Computed values

DFT (LDA) run on Cl3 Cs1 Li2 [P4̄m2] finished: volume = 22.9 Å³ per atom
MACE-MPA-0 (machine-learned potential) run on B2 Ge1 Mg1 O6 [R3̄] finished: volume = 9.0 Å³ per atom
DFT (LDA) run on Ni3Pt4Cu [P4/mmm] finished: volume = 12.6 Å³ per atom
rVV10 run on Mo2Pt2S5Te3 [P3m1] finished: volume = 21.8 Å³ per atom
DFT-r2SCAN run on trirutile MgTa₂O₆ finished: volume = 11.4 Å³ per atom [observed: volume 11.38 Å³/atom (diffraction)]
DFT-r2SCAN run on Al2 B3 Zr5 [R3̄m] finished: volume = 17.9 Å³ per atom
DFT-r2SCAN run on Ga1 Nb1 Rh6 [P4/mmm] finished: volume = 14.2 Å³ per atom
PET-OMAD-S+D3(BJ) (machine-learned potential) run on Ge3 O8 Sn1 [C2/m], under uniaxial strain of -1% in the [100] direction finished: volume = 9.9 Å³ per atom
DFT-r2SCAN run on Zr2ScFe2Cu [I4mm], +1.2% biaxial strain in the (110) plane finished: volume = 16.3 Å³ per atom
DFT-r2SCAN run on Cd1 Pb2 S3 [I4/mmm], biaxial ε_∥ = +0.5%, (110) plane finished: volume = 25.2 Å³ per atom
DFT (LDA) run on In1 Mn1 Pd2 [Fm3̄m], biaxial ε_∥ = +2%, (001) plane finished: volume = 15.2 Å³ per atom
DFT-r2SCAN run on Ga1 Nb1 O6 Sr2 [I4/m] finished: volume = 12.3 Å³ per atom